| Compound | Space group | Case | Method | Remark | Result | measured |
|---|---|---|---|---|---|---|
| NaLa2TaO6 | P21/c | +3% uniaxial strain along [100] | hybrid DFT (HSE06) | - | calculated band-gap energy 5.71 eV | - |
| Cs4CuAu2Ag | Pmm2 | - | rev-vdW-DF2 | - | mean density of states in a window of roughly ±0.4 eV centred on E_F 0.286 states/eV per atom | - |
| SiC2N4 | Pn-3m | - | hybrid DFT (HSE06) | - | length of lattice vector a 6.636 angstrom; theoretical density 1.229 g/cc; average nearest-neighbor distance ⟨d_NN⟩ 1.266 angstrom | - |
| AgGaSe2 | P-4m2 | +1.6% uniaxial strain along [110] | LAK | - | E(ε) − E(0) 0.422 meV atom⁻¹; uniaxial stress (tension positive) 0.327 GPa | - |
| MgSe2 | C2/m | - | DFT (PBEsol) | - | cell volume per atom 24.2 Å3/atom | - |
| In2AlBAs4 | Amm2 | - | DFT (r2SCAN) | - | minimum optical phonon frequency ω_min at the Γ point (imaginary modes negative) 47.77 1/cm | - |
| In4GaAs3Sb2 | R3m | +0.5% biaxial strain in the (11-20) plane | PET-OMAD-S (machine-learned potential) | without LO-TO splitting | ω_max(Γ) 215 1/cm | - |
| barium orthovanadate (Ba3V2O8) | R-3m | -1.5% biaxial strain in the (0001) plane | BLYP | - | E(ε) − E(0) 2.960 meV atom⁻¹; average in-plane normal stress (+ tensile, − compressive) -1.651 GPa | - |
| Hf2SnS2Se4 | P3m1 | -1.5% biaxial strain in the (0001) plane | PET-OMAD-S+D3(BJ) (machine-learned potential) | - | E(ε) − E(0) 4.365 meV atom⁻¹; average in-plane normal stress (+ tensile, − compressive) -2.146 GPa | - |
| TiGeO4 | Cmmm | - | PET-OMAD-S (machine-learned potential) | - | cell volume per atom 9.9 Å3/atom | - |
| indium nitride (InN) | - | +1.5% shear strain between [1-100] and [0001] | DFT (r2SCAN) | doubtful: so small a gap may close between the k-points | calculated band-gap energy 0.05 eV | unstrained InN (wurtzite, P63mc): band gap 0.7 eV (298 K, approximate) |
| La2Cu | Pnnm | - | BEEF-vdW | - | formation enthalpy 0.06 eV atom⁻¹ | - |
| Mn3PtC | P-4m2 | - | SevenNet-0 (machine-learned potential) | doubtful | bulk elastic modulus 79 GPa | - |
| B4N2PAs | R3m | +2.4% uniaxial strain along [11-20], other dimensions held | SevenNet-l3i5 (machine-learned potential) | - | minimum optical phonon frequency ω_min at the Γ point (imaginary modes negative) 137.6 1/cm | - |
| LiLuSiCO6 | R3 | - | DFT (r2SCAN) | - | orientationally averaged electronic relative permittivity ε_r,∞ 2.958; n_avg (long-wavelength limit, mean over directions) 1.720; birefringence n_∥ − n_⊥ relative to the optic axis -0.136 | - |
| RbMgAgTe2 | I-4m2 | -0.5% uniaxial strain along [001] | DFT (r2SCAN) | - | cell volume per atom 32.2 Å3/atom | - |
| CuHg2AlTe4 | I-42m | - | r²SCAN+SOC | doubtful: the gap is so narrow that the bands may be inverted | hole eff. mass (directional harmonic avg.) 0.067 m_0 | - |
| MoW5 | C2/m | - | DFT (r2SCAN) | without LO-TO splitting | ω_max(Γ) 257 1/cm | - |
| CaZn2GaSi | I-4m2 | - | DFT (PBEsol) | without LO-TO splitting | ω_max(Γ) 244 1/cm | - |
| MgPrZn | P-62m | - | PET-OMat-S (machine-learned potential) | - | bulk elastic modulus 46 GPa | - |
| 4H-tin disulfide | - | +3% biaxial strain in the (0001) plane | CHGNet 0.3.0+D3(BJ) (machine-learned potential) | - | E(ε) − E(0) 8.091 meV atom⁻¹; average in-plane normal stress (+ tensile, − compressive) 1.694 GPa | - |
| MgCu2HfTe4 | I-42m | -1% biaxial strain in the (001) plane | DFT (PBEsol) | doubtful | orientationally averaged electronic relative permittivity ε_r,∞ 10.32; n_avg (long-wavelength limit, mean over directions) 3.212 | - |
| ScAlGa | Cmcm | - | WC | - | cell volume per atom 18.0 Å3/atom | - |
| SnO | Pmn21 | - | DFT (LDA) | - | cell volume per atom 17.3 Å3/atom | SnO (P4/nmm): volume 18.13 Å³/atom (296 K, diffraction) |